First-principles data

Calculations on LiGaO2 (lithium metagallate) in Pmc21, orthorhombic with HSE06 yield a V/N of 11 Å^3/atom. Measurements on LiGaO2 (Pna21) find a volume of 10.75 Å³/atom (diffraction).
With r2SCAN+rVV10, we obtain for CsNi3As3 in P63/m, hexagonal a heat of formation of -0.4 eV/atom.
Calculations on LiIO4 (lithium metaperiodate) in I-4, tetragonal (non-spin-polarized) with r2SCAN yield a theoretical VBM–CBM gap of 3.5 eV.
Calculations on Cs2TlBiBr6 in P21/c, monoclinic with HSE06 yield a theoretical smallest valence-to-conduction band separation at the same k-point of 2.58 eV.
With r2SCAN, we obtain for KHTeO3 in P21, monoclinic a D_calc of 3.58 g/cc, an energy above the lowest-energy combination of other phases of 43 meV per atom and a cohesive energy (E_coh) of 3.66 eV/atom.
Calculations on Li2Ni3O5 in C2/m, monoclinic with r2SCAN+U yield a V/N of 8 Å^3/atom.
Calculations on NaScSe2 in R-3m, rhombohedral with r2SCAN+rVV10 yield a frequency of the lowest-lying optical mode of 133 1/cm, a top of the phonon spectrum at Γ with the LO–TO correction applied of 307 1/cm and a summed width of the hyperbolic frequency windows of 78 1/cm.
Calculations on KMo4S8 in P-1, triclinic with r2SCAN+rVV10 yield a total magnetic moment per atom of 0.0 μB per atom.
With rev-vdW-DF2, we obtain for CaBeAsI in P-3m1, trigonal a D_calc of 4.24 g/cc and an energy above the lowest-energy combination of other phases of 58 meV per atom.
Calculations on K2TlAs5S9 in P1, triclinic with DD-r2SCANH with spin-orbit coupling yield an offset of the lowest direct gap above the band gap computed with DD-r²SCANH of 0.03 eV.
With HSE06, we obtain for AlVO4 (aluminium orthovanadate) in P-1, triclinic a theoretical smallest valence-to-conduction band separation at the same k-point of 4.76 eV.
Calculations on TcRu2 in P63/mmc with time-dependent r2SCAN yield a main EELS peak energy (TDDFT) of 29.8 eV.